[r2SCAN+D3(BJ)-ATM] orthorhombic BaCdF4 (#36): hole mass (harmonic mean over directions) = 1.991 m_e
[PBEsol] tetragonal Ti3Cu4 (#139), +1% equibiaxial strain in (001): density of states within about 0.2 eV of the Fermi level = 0.540 states/eV per atom, spin polarisation near the Fermi level = 4.01 %, largest spin moment on one atom = 0.238 μB, energy relative to the unstrained cell = 1.804 meV/atom, mean in-plane stress, positive in tension = 2.204 GPa; vs measured: unstrained Ti3Cu4 (I4/mmm): ordered moment = 0.17 μB (single crystal, for Ti, 5 K, single-crystal neutron diffraction)
[PBEsol] monoclinic ZrSnSi2CGe3 (#8): energy of formation = 0.17 eV/atom
[PET-MAD-S 1.6 (machine-learned potential)] monoclinic Sc3Ga2N5 (#12): shear modulus (Hill average) = 126.4 GPa, Young's modulus (Hill average) = 316.7 GPa, Poisson's ratio (Hill average) = 0.253, longitudinal speed of sound in a polycrystal = 8.419 km/s, transverse speed of sound in a polycrystal = 4.840 km/s, elastic Debye temperature = 728.5 K